DFT results

At the DFT-r2SCAN level, Y4SrSe5 in R-3m, no. 166 shows a volume of 25.0 Å³/atom. At the DFT-PBEsol level, zinc fluorotitanate in P-31c, no. 163 shows an elastic constant C33 of 94.69 GPa, an elastic constant C44 of 39.11 GPa, a Poisson's ratio (Hill average) of 0.120, a longitudinal speed of sound in a polycrystal of 4.309 km/s, a transverse speed of sound in a polycrystal of 2.831 km/s and an elastic Debye temperature of 397.1 K. At the r2SCAN+rVV10 level, Al2CoCu2Nb in Pmma, no. 51 (at the lattice parameters of NbRu2CoAl2) shows a magnetic moment of 0.11 μB/atom. At the rev-vdW-DF2 level, Po3AsP in P2/c, no. 13 (+0.75% biaxial strain parallel to (100)) shows a volume of 29.8 Å³/atom. At the DFT-PBEsol level, Sn2Co3Cr2 in R3m, no. 160 (+1% biaxial strain parallel to (0001)) shows a strain normal to the (0001) plane of -0.771 %. According to DFT-PBEsol, Ni2In5 in C2/m has a calculated band gap of 0.00 eV. According to GFN1-xTB (tight binding), germanium carbide in P3m1, no. 156 (-2% biaxial strain parallel to (0001)) (remark: doubtful: it relaxed to a cell whose proportions differ from the given one's by over 8%) has a volume of 12.8 Å³/atom. According to DFT-r2SCAN, Zn3CdSeTe3 in Amm2, no. 38 has a hole mass (harmonic mean over directions) of 0.234 m_e. In experiments on CuCNS (rhombohedral beta-CuCNS, R3m), the smallest direct gap is 3.84 eV (film, UV-vis absorption). At the GLLB-SC level, CuCNS in P63mc (-0.8% uniaxial strain along [1-100]) shows a calculated smallest direct gap of 4.113 eV. At the MACE-MPA-0 (machine-learned potential) level, CuPTe3 in P42/mnm shows an elastic constant C44 of 6.89 GPa, a Poisson's ratio (Hill average) of 0.125, a longitudinal speed of sound in a polycrystal of 1.908 km/s, a transverse speed of sound in a polycrystal of 1.249 km/s and an elastic Debye temperature of 131.8 K. According to r2SCAN+D3(BJ), CdCaC2O6 in R-3, no. 148 has an electron effective mass of 0.82 m_e. At the DFT (LDA) level, Cd2PbSSe2 in Cm, no. 8 shows a calculated smallest direct gap of 1.591 eV.